Calculated properties

tantalum dioxide [P2<sub>1</sub>/c], non-spin-polarized | DFT (r2SCAN) | volume: 11.7 A^3/atom; vs measured: TaO2 (I41/a): volume 11.31 Å³/atom (diffraction)
CdZnSn2Sb4 [I-4] | r2SCAN+rVV10 | volume: 32.7 A^3/atom
GaTiN2 [P3m1] | DFT (r2SCAN) | volume: 10.9 A^3/atom
potassium metaantimonate [Fd-3m] | DFT (r2SCAN) | volume: 14.5 A^3/atom; vs measured: KSbO3 (R-3): volume 15.11 Å³/atom (diffraction)
NiZn<sub>3</sub>Te<sub>5</sub> [P3] | r2SCAN+rVV10 | volume: 26.6 A^3/atom
NbOF [P4/mmm] | DFT (r2SCAN) | volume: 15.2 A^3/atom
TiCrGe [I4/mmm] | DFT (r2SCAN) | volume: 15.2 A^3/atom
ZrTaV2Se6 [P21/m] | r2SCAN+rVV10 | volume: 20.7 A^3/atom
HfSr<sub>3</sub>O<sub>5</sub> [Fm-3m] | DFT (r2SCAN) | volume: 19.4 A^3/atom
In<sub>3</sub>CuSi<sub>2</sub> [P6<sub>3</sub>/mmc] | DFT (r2SCAN) | volume: 23.4 A^3/atom
Mn<sub>3</sub>Ti<sub>3</sub>Ge<sub>2</sub>Si [P-62m] | DFT (r2SCAN) | volume: 14.8 A^3/atom
Sn<sub>2</sub>ZrO<sub>4</sub> [P2<sub>1</sub>/c] | r2SCAN+rVV10 | volume: 16.6 A^3/atom